First-principles data

| Compound | Space group | Case | Method | Remark | Result | experiment |
|---|---|---|---|---|---|---|
| SrRuO3 | P21/m | - | MACE-MPA-0 (machine-learned potential) | without LO-TO splitting | highest zone-center phonon frequency 675 cm-1 | - |
| PbSnSe2 | Amm2 | -1% uniaxial strain along [010] | r²SCAN+rVV10 | - | volume 27.4 Å³/atom | - |
| Bi2SSe2 | C2/m | - | AM05 | - | calculated smallest direct gap 0.603 eV | - |
| Ga2Bi2Se5 | P-3m1 | - | r²SCAN+rVV10 | - | volume 25.1 Å³/atom | - |
| Pb6CdSnTe8 | P2/m | - | GGA-PBEsol | - | formation energy -0.34 eV/atom | - |
| Rb2AsGeH | P21/m | - | GGA-PBEsol | doubtful: the gap is so narrow that the bands may be inverted | hole mass (harmonic mean over directions) 0.265 m_e | - |
| Zr4C3P | R-3m | - | HSE06 | - | bulk modulus 208 GPa | - |
| KBaP | F-43m | +2.4% (110) biaxial strain | r²SCAN | - | mean electron effective mass 0.27 m_e | - |
| ZrIr7 | Fm-3m | under uniaxial strain of +2% in the [110] direction, other dimensions fixed | PET-OMat-S (machine-learned potential) | - | energy relative to the unstrained cell 9.740 meV/atom; uniaxial stress, positive in tension 10.11 GPa | - |
| Ti2Ru2CoCuAl2 | P-4m2 | ordered P-4m2 structure with 33% unlike-atom pairs | SOGGA | - | density of states within about 0.4 eV of the Fermi level 0.391 states/eV per atom | - |
| Ti5AlC2 | P-6m2 | - | PET-OMAD-S (machine-learned potential) | - | lowest optical phonon at the zone centre (negative if imaginary) 75.26 cm⁻¹ | - |
| HfCuZn | P-62m | - | GGA-PBEsol | - | density of states within about 0.2 eV of the Fermi level 0.664 states/eV per atom | - |
| In7GaAs4P4 | Pm | - | GGA-PBEsol | - | volume 26.1 Å³/atom | - |
| In3Ag2Co2Sb3 | P3m1 | -3.6% strain applied along the [1-100] axis | r²SCAN+SOC | - | volume 21.1 Å³/atom | - |
| P2O5 (phosphorus pentoxide) | P63/mmc | - | TPSS | - | hole mass (harmonic mean over directions) 1.988 m_e | - |
| CaPdCl4 | I4/mcm | at the lattice parameters of CaCuCl4 | HSE06 | - | calculated smallest direct gap 2.504 eV | - |
| VMo2Se2Te4 | P3m1 | - | PBEsol+SOC | - | largest spin moment on one atom 1.029 μB; largest orbital moment on one atom, in size 0.001 μB | - |
| Co3Pd2Si5 | P4/mmm | - | GGA-PBEsol | - | density of states within about 0.2 eV of the Fermi level 0.726 states/eV per atom; shear modulus (Hill average) 38.02 GPa; Young's modulus (Hill average) 107.6 GPa; elastic constant C11 252.7 GPa; elastic constant C12 186.1 GPa; elastic constant C13 191.9 GPa | - |
| Ti3MoSi4C8 | R3m | at 3 gigapascals | r²SCAN | - | density of states within about 0.4 eV of the Fermi level 0.216 states/eV per atom | - |
| Fe6O | P-31m | - | PET-OMat-S (machine-learned potential) | - | volume 13.9 Å³/atom | - |
| hexagonal calcium hydride | - | relaxed from Cmcm | LDA | - | volume 10.3 Å³/atom | CaH2 (Pnma): volume = 11.98 Å³/atom (diffraction) |
| Ti4W5 | P-3m1 | -2% (10-10) biaxial strain | r²SCAN | - | lattice constant c 7.905 Å; density 13.06 g/cm³; mean distance to the nearest neighbour 2.570 Å; shortest distance from Ti to its first shell of neighbours 2.558 Å; longest distance from Ti to its first shell of neighbours 3.220 Å; strain normal to the (10-10) plane 2.020 % | - |
| Pd2Ni | I4/mmm | spins ferromagnetic | GGA-PBEsol | - | elastic constant C13 182.8 GPa; elastic constant C33 253.6 GPa; elastic constant C44 114.9 GPa; largest spin moment on one atom 0.882 μB; Poisson's ratio (Hill average) 0.336; longitudinal speed of sound in a polycrystal 5.224 km/s | - |
| Sc4PdNi3 | R-3m | -3% biaxial strain in the (0001) plane | r²SCAN | - | volume 15.8 Å³/atom | - |
| TiCoGe | Pnma | - | GGA-PBEsol | - | formation energy -0.68 eV/atom | - |
| Ni2FeGaN | P4/mmm | - | HSE06 | - | density of states within about 0.2 eV of the Fermi level 0.191 states/eV per atom; spin polarisation near the Fermi level -12.24 %; shear modulus (Hill average) 79.72 GPa; Young's modulus (Hill average) 205.8 GPa; elastic constant C11 296.2 GPa; elastic constant C12 102.8 GPa | - |
| HgZnSe2 | P63mc | - | LDA | - | formation energy -0.41 eV/atom | - |
| Sc4P2SbAsO16 | Immm | -2.4% strain applied along the [010] axis | HSE06 | - | calculated smallest direct gap 2.659 eV; median energy of the optical transitions 10.85 eV | - |
| MgCd6Se5Te2 | R3m | - | WC | doubtful: the gap is so narrow that the bands may be crossed or inverted | calculated band gap 0.09 eV | - |
| Pb2AsP | Amm2 | - | WC | - | density of states within about 0.4 eV of the Fermi level 0.396 states/eV per atom | - |
| Zr2Ni4GaSb | P-3m1 | - | HSE06 | - | formation energy -0.65 eV/atom | - |
| KLaTi2O6 | Amm2 | - | BLYP | doubtful | hole mass (harmonic mean over directions) 1.238 m_e | - |